Formula; Symmetry; Case; Functional; Remark; Result; measured
Cu2K3CsP2; Pm, #6; -; PBEsol; -; "calculated max. energy gap near EF 0.932 eV; calculated energy of the lowest unoccupied state relative to the highest occupied state 0.932 eV"; -
trirutile-type Bi2MgO6; -; tungsten substitutional on bismuth, 1 out of 8; HSE06; -; "calculated max. energy gap near EF 0.934 eV; calculated energy of the lowest unoccupied state relative to the highest occupied state 0.000 eV"; Bi2MgO6 (P42/mnm): optical gap 1.8 eV (at an unstated temperature, on a degenerate n-type polycrystal)
Zn2SrF6; C2/m, #12; neutral zinc vacancy, 36-site supercell; BEEF-vdW; -; "calculated max. energy gap near EF 5.055 eV; calculated energy of the lowest unoccupied state relative to the highest occupied state 0.000 eV"; -
GaInMgO4; Imma, #74; -; DD-r²SCANH; -; "calculated max. energy gap near EF 4.751 eV; calculated energy of the lowest unoccupied state relative to the highest occupied state 4.751 eV"; -
Ga7InP5As3; Pm, #6; neutral arsenic-on-phosphorus antisite defect (site 3 of 5), 32-site supercell; DSH; -; "calculated max. energy gap near EF 1.917 eV; calculated energy of the lowest unoccupied state relative to the highest occupied state 1.917 eV"; -
Sr3Ga3Ge2TaO14; P321, #150; neutral oxygen vacancy (next to 1 Ga and 1 Ge), 46-site supercell; WC; -; "calculated max. energy gap near EF 3.203 eV; calculated energy of the lowest unoccupied state relative to the highest occupied state 3.203 eV"; -
delta-GaSe; P63mc, #186; aluminum substitutional on selenium (site 3 of 4), 1 out of 24; HSE06+D3(BJ); doubtful: the cells may be in different spin or electronic states, so their differences needn't come from the stated change; "calculated max. energy gap near EF 0.872 eV; calculated energy of the lowest unoccupied state relative to the highest occupied state 0.000 eV; total spin moment ms of the cell 0.000 Bohr magnetons; largest atomic spin magnetic moment 0.000 Bohr magnetons"; GaSe (P63mc): band gap 2.3 eV (film, 3 layers, 77 K, scanning tunnelling spectroscopy)
Cu2O3; Fdd2, #43; -; r²SCAN; -; "calculated max. energy gap near EF 0.419 eV; calculated energy of the lowest unoccupied state relative to the highest occupied state 0.419 eV"; -
Pb8S3SeTe4; R-3m, #166; neutral selenium-on-lead antisite defect (next to 3 S and 3 Te), 32-site supercell; SG4; -; "calculated max. energy gap near EF 0.553 eV; calculated energy of the lowest unoccupied state relative to the highest occupied state 0.553 eV"; -
Ba3Er2O5Cl2; I4/mmm; neutral O vacancy (6-fold site), 24-atom cell; HISS; -; "calculated max. energy gap near EF 2.580 eV; calculated energy of the lowest unoccupied state relative to the highest occupied state 1.134 eV; total spin moment ms of the cell 12 Bohr magnetons; largest atomic spin magnetic moment 2.963 Bohr magnetons"; -
V2Mg3O8; Cmce, #64; arsenic substitutional on magnesium (site 1 of 2), 1 out of 6; HISS; doubtful: the cell isn't fully relaxed; "calculated max. energy gap near EF 3.616 eV; calculated energy of the lowest unoccupied state relative to the highest occupied state 3.616 eV; total spin moment ms of the cell 1 Bohr magnetons; largest atomic spin magnetic moment 0.762 Bohr magnetons"; undoped V2Mg3O8 (Cmce): optical gap 3.85 eV (fundamental absorption boundary, optical absorption)
HfTi2GeO8; Pm; neutral Hf-on-Ti antisite (site 1 of 2), 24-atom cell; PBEsol; -; "calculated max. energy gap near EF 3.171 eV; calculated energy of the lowest unoccupied state relative to the highest occupied state 3.171 eV"; -
Y2GeO5; C2/c, #15; silicon substitutional on oxygen (site 5 of 5), 1 out of 20; HSE06; -; "calculated max. energy gap near EF 2.075 eV; calculated energy of the lowest unoccupied state relative to the highest occupied state 1.963 eV"; -
Ga3In4P3As4; Cm, #8; -; HISS; -; "calculated max. energy gap near EF 1.003 eV; calculated energy of the lowest unoccupied state relative to the highest occupied state 1.003 eV"; -
Al7GaN4P4; Cm, #8; neutral phosphorus vacancy (site 4 of 4), 48-site supercell; PBEsol0; -; "calculated max. energy gap near EF 0.957 eV; calculated energy of the lowest unoccupied state relative to the highest occupied state 0.957 eV; total spin moment ms of the cell 1 Bohr magnetons; largest atomic spin magnetic moment 0.155 Bohr magnetons"; -
Al2B6N5P3; P3m1; -; r²SCAN; -; "calculated max. energy gap near EF 0.442 eV; calculated energy of the lowest unoccupied state relative to the highest occupied state 0.442 eV"; -
spinel Ga2ZnO4; Fd-3m, #227; scandium substitutional on zinc, 1 out of 8; HSE06; -; "calculated max. energy gap near EF 4.168 eV; calculated energy of the lowest unoccupied state relative to the highest occupied state 0.000 eV"; -
AlGa2B2P5; Cm, #8; -; HSE06; -; "calculated max. energy gap near EF 1.468 eV; calculated energy of the lowest unoccupied state relative to the highest occupied state 1.468 eV"; -
OsBa2HO6; Cm, #8; rubidium substitutional on barium, 1 out of 10; HSE06; "not the ground state; doubtful"; calculated max. energy gap near EF 1.158 eV; -
Co4ZnMgS8; F-43m, #216; -; DD-r²SCANH; -; "calculated max. energy gap near EF 1.685 eV; calculated energy of the lowest unoccupied state relative to the highest occupied state 1.685 eV"; -
Tl2GeF6; Fm-3m, #225; oxygen substitutional on fluorine, 1 out of 24; HSE06; doubtful: the cell's symmetry or starting geometry may have kept it from a lower structure; "calculated max. energy gap near EF 3.726 eV; calculated energy of the lowest unoccupied state relative to the highest occupied state 1.467 eV"; -
CrLi2NaO4; I-42m, #121; strontium substitutional on sodium, 1 out of 4; HSE06; -; "calculated max. energy gap near EF 0.955 eV; calculated energy of the lowest unoccupied state relative to the highest occupied state 0.000 eV; total spin moment ms of the cell 5 Bohr magnetons; largest atomic spin magnetic moment 1.461 Bohr magnetons"; -
CuKS; Pnma, #62; iodine substitutional on sulfur, 1 out of 8; HSE06; -; "calculated max. energy gap near EF 1.512 eV; calculated energy of the lowest unoccupied state relative to the highest occupied state 0.778 eV; total spin moment ms of the cell 1 Bohr magnetons; largest atomic spin magnetic moment 0.082 Bohr magnetons"; -
Al3Sr3Ge2SbO14; P321, #150; sodium substitutional on strontium, 1 out of 6; HSE06; doubtful: the run may have ended in a false, metastable or unconverged electronic or spin state; "calculated max. energy gap near EF 5.027 eV; calculated energy of the lowest unoccupied state relative to the highest occupied state 0.000 eV; largest atomic spin magnetic moment 0.164 Bohr magnetons"; -
Mg3Sn2ZnO6; Pm; neutral O vacancy (next to 1 Mg and 3 Sn), 24-atom cell; evGW@r²SCAN; -; "calculated max. energy gap near EF 1.180 eV; calculated energy of the lowest unoccupied state relative to the highest occupied state 1.180 eV"; -
ZnCaRb2F6; Fm-3m, #225; bromine substitutional on fluorine, 1 out of 24; PBEsol; -; "calculated max. energy gap near EF 4.822 eV; calculated energy of the lowest unoccupied state relative to the highest occupied state 4.822 eV"; -
MoGd6O12; R-3, #148; nitrogen substitutional on oxygen (next to 4 Gd), 8.33% N doping; r²SCAN; doubtful; "calculated max. energy gap near EF 1.913 eV; calculated energy of the lowest unoccupied state relative to the highest occupied state 0.873 eV"; -
MgMoN2; P63/mmc; -; HSE06; -; "calculated max. energy gap near EF 1.254 eV; calculated energy of the lowest unoccupied state relative to the highest occupied state 1.254 eV"; -
HgCd2AsI3; Pm, #6; gold substitutional on cadmium (site 2 of 2), 1 out of 8; r²SCAN+SOC; -; "calculated max. energy gap near EF 0.950 eV; calculated energy of the lowest unoccupied state relative to the highest occupied state 0.000 eV"; -
Na2TlInS4; P2/m; Se substituting for S (next to 2 In, 3 Na and 1 Tl), 1 in 16; HSE06; -; "calculated max. energy gap near EF 1.553 eV; calculated energy of the lowest unoccupied state relative to the highest occupied state 1.553 eV"; -
WCdBa2O6; I4/m, #87; calcium substitutional on barium, 1 out of 6; HSE06; -; "calculated max. energy gap near EF 4.652 eV; calculated energy of the lowest unoccupied state relative to the highest occupied state 4.652 eV"; -
Ba2Sc2O5; Pbam; Cs substituting for Ba, 1 in 8; r²SCANh; -; "calculated max. energy gap near EF 3.258 eV; calculated energy of the lowest unoccupied state relative to the highest occupied state 0.255 eV; total spin moment ms of the cell 1 Bohr magnetons; largest atomic spin magnetic moment 0.356 Bohr magnetons"; -